In₂Al₂AsSb₃ (Imm2) (pressurized to 1 GPa) was studied in PBEsol, where its volume equals 24.2 Å³/atom. Within SevenNet-0 (machine-learned potential), the Gd-Au-Ga-Bi compound Gd₂Au₂GaBi (P6̄m2) is found to have a volume of 23.8 Å³/atom. the Ca-Ni-Cd-In compound CaNi₇Cd₂In₄ (Ibam) was studied in PBE, where its volume equals 16.8 Å³/atom. Hf₂VCN₂ (I4mm) was studied in MACE-MPA-0 (machine-learned potential) (remark: not the ground state), where its volume equals 11.1 Å³/atom. Within PBE, wurtzite InSb (P6₃mc) (biaxial ε∥ = -1%, (112̄0) plane) is found to have a volume of 36.1 Å³/atom. When unstrained InSb (F-43m) is measured, the volume is 34.12 Å³/atom (diffraction). the iron gallium nitride Fe₂GaN (P2₁) (biaxial ε∥ = +1%, (010) plane) was studied in PET-OMat-S (machine-learned potential), where its volume equals 11.2 Å³/atom. Within MACE-MPA-0 (machine-learned potential), KMgBO₃ (P6₃/mmc) is found to have a volume of 11.4 Å³/atom. Experimentally, KMgBO3 (P213) has a volume of 13.30 Å³/atom (295 K, diffraction). Within PBEsol, the Co-Ti compound CoTi (Pm3̄m) is found to have a volume of 12.7 Å³/atom. Within r2SCAN, SnWO5 (Pm) (+0.8% biaxial strain in the (001) plane) is found to have a volume of 13.7 Å³/atom. Within r2SCAN, the Ta-W-Ag compound TaW₃Ag (Cm) (-1% strain applied along the [001] axis) is found to have a volume of 16.4 Å³/atom. Within GFN1-xTB (tight binding), the indium gallium phosphide InGaP₂ (P3m1) (biaxial ε∥ = -0.8%, (0001) plane) is found to have a volume of 23.8 Å³/atom. Within PET-OMat-S+D3(BJ) (machine-learned potential), SnSSe (P3̄m1) (biaxial ε∥ = -0.8%, (0001) plane) is found to have a volume of 23.9 Å³/atom. AgGaTeSe (Pm) was studied in LDA, where its volume equals 22.0 Å³/atom. Within PBEsol, TaNbVN3 (P-6) is found to have a volume of 10.5 Å³/atom. Within Stillinger-Weber (force field), the cadmium mercury sulfide Cd₄HgS₅ (Imm2) is found to have a volume of 24.9 Å³/atom. Within PBEsol, the potassium niobium oxide KNbO₃ (Amm2) is found to have a volume of 12.8 Å³/atom. In experiments on it, the volume is 12.94 Å³/atom (diffraction).